Calculated properties

Within PET-MAD-S 1.6 (machine-learned potential), 15R-ZnS (R3m) is found to have a volume per atom of 19.6 Å^3/atom. Experiment gives it a volume of 19.85 Å³/atom (15-layer polytype, diffraction).

tetragonal PSN (#123) was studied in LDA (remark: doubtful: it includes the strain energy of another functional's geometry), where its formation energy equals -2.59 eV atom⁻¹.

trigonal FePtNi2 (#156) was studied in r²SCAN, where its total magnetic moment per atom equals 1.20 μB per atom.

Within LDA, hexagonal gallium monotelluride (#194) is found to have a minimum optical phonon frequency ω_min at the Γ point (imaginary modes negative) of 19.97 cm^-1.

Within r²SCAN, tetragonal ordered Ga0.8Al0.2N (#119) is found to have a calculated min. direct gap of 2.584 eV. Experimentally, Ga0.8Al0.2N (alloy, wurtzite, P63mc) has a band gap of 3.88 eV (film, 295 K, optical transmission).

Ta2O5 (Cmmm) (+2.4% uniaxial strain along [010]) was studied in PW91, where its energy relative to the unstrained structure equals 5.868 meV/atom and its stress along the uniaxial loading direction (positive for tension) equals 5.690 GPa.

Within PBEsol, cubic Mg4TiSnO8 (#216) (remark: without LO-TO splitting) is found to have a highest-frequency Γ mode without LO–TO splitting of 736 cm^-1.

Within PBE, cubic ordered Sn0.75Si0.25C (#215) ((001)-plane biaxial strain: +2.4%) is found to have a volume per atom of 15.1 Å^3/atom.

AuSbSSe (R3m) was studied in r2SCAN+D4, where its calculated bandgap energy equals 0.00 eV.

Within PBEsol, CuAu-type copper indium selenide (at a pressure of 1.5 GPa) is found to have a unit cell dimension a of 4.072 angstrom, a c of 5.696 angstrom, a theoretical density of 5.914 g cm⁻³, a mean nearest-neighbour (NN) spacing of 2.434 angstrom, a shortest bond length from In to its first coordination sphere of 2.600 angstrom and a maximum distance from In to its first-shell neighbors of 2.600 angstrom. Experiment gives CuInSe2 (chalcopyrite, I-42d) at ambient pressure a density of 5.77 g/cm³.

Within PBE, tetragonal Ca2ScTaO6 (#123) is found to have a volume per atom of 13.1 Å^3/atom.

Within PBEsol, trigonal PbGe7 (#156) is found to have a bulk elastic modulus of 58 GPa.